Computed values

Experimentally, unstrained SiSe2 (phase not stated) has a band gap of 2.4 eV. Calculations on SiSe<sub>2</sub> in P2<sub>1</sub>/c, No. 14 (-3% axial strain in the [010] direction) with HSE06 yield a calculated energy band gap of 3.19 eV.
Calculations on AlGaPAs in P3m1, No. 156 (biaxially strained by +3% in the (0001) plane) with QSGW yield a calculated energy band gap of 1.96 eV.
With LDA (VWN), we obtain for Ba3ZnSe4 in R-3c a calculated energy band gap of 1.73 eV.
With LDA, we obtain for Nb<sub>5</sub>TaC<sub>6</sub> in R32, No. 155 (biaxially strained by -1% in the (0001) plane) a calculated energy band gap of 0.00 eV.
Calculations on MnFeRhGe in F-43m (-2.4% biaxial strain in the (111) plane, other dimensions held) with HISS yield a calculated energy band gap of 0.00 eV.
Calculations on SnIn<sub>2</sub>FeO<sub>6</sub> in R-3, No. 148 (ferromagnetic) with BEEF-vdW yield a calculated energy band gap of 0.00 eV.
With GW (G0W0 from HSE06), we obtain for Mg<sub>3</sub>BN<sub>3</sub> in P4/mmm, No. 123 (+1% axial strain in the [001] direction) a calculated energy band gap of 2.15 eV.
Calculations on GaNiPtTi in F-43m, No. 216 with LDA (VWN) yield a calculated energy band gap of 0.00 eV.
Calculations on PbScIO<sub>6</sub> in P312, No. 149 (in the unit cell of GaPbIO<sub>6</sub>) with HSE06 yield a calculated energy band gap of 3.65 eV.
When AlFe (Pm-3m) is measured, the band gap is 0 eV (metallic, no gap). Calculations on AlFe in Pm-3m, No. 221 with r2SCAN yield a calculated energy band gap of 0.00 eV.
Calculations on NbF<sub>4</sub> in I4/mmm, No. 139 with vdW-DF3-opt1 yield a calculated energy band gap of 0.00 eV.
With r2SCAN, we obtain for ordered Cd$_{0.8}$Zn$_{0.2}$S$_{0.2}$Te$_{0.2}$Se$_{0.6}$ in C2 (+1.6% [010] uniaxial strain) a calculated energy band gap of 1.00 eV.
Calculations on SnCdLi<sub>2</sub> in F-43m, No. 216 (in the unit cell of Li<sub>2</sub>MgSn) with LDA yield a calculated energy band gap of 0.00 eV.
Calculations on ZrTeClI in R3m, No. 160 with HSE06+D3(BJ) yield a calculated energy band gap of 1.03 eV.
With revTPSS, we obtain for URb<sub>2</sub>O<sub>4</sub> in I4/mmm, No. 139 a calculated energy band gap of 1.94 eV.
With r2SCAN, we obtain for CF-type Al<sub>2</sub>CaO<sub>4</sub> a calculated energy band gap of 5.44 eV.